Simulation summary

half-Heusler ScNiSb; DFT (PBEsol) (remark: without LO-TO splitting); top zone-centre optical mode 247 cm⁻¹
tetragonal B2NP [P-4m2, no. 115]; PET-MAD-S 1.6 (machine-learned potential); G_VRH 186.1 GPa; Hill-averaged Young's modulus 439.0 GPa; elastic tensor component C11 444.4 GPa; elastic tensor component C12 63.91 GPa; elastic tensor component C13 141.2 GPa; elastic tensor component C33 490.4 GPa
hexagonal Ag3Cu3Sn2 [P-6m2, no. 187]; DFT (PBEsol); elastic tensor component C33 169.7 GPa; elastic tensor component C44 43.85 GPa; Poisson's ratio (Hill) 0.358; longitudinal sound velocity vl (polycrystalline) 4.043 km/s; transverse elastic wave velocity in the polycrystal 1.899 km/s; Debye temperature ΘD from the average sound velocity 251.8 K
rock-salt LiBr; DFT (PBEsol) (remark: without LO-TO splitting); top zone-centre optical mode 180 cm⁻¹; vs measured: LiBr (Fm-3m): highest zone-centre phonon = 170 cm⁻¹ (film, far-infrared transmission)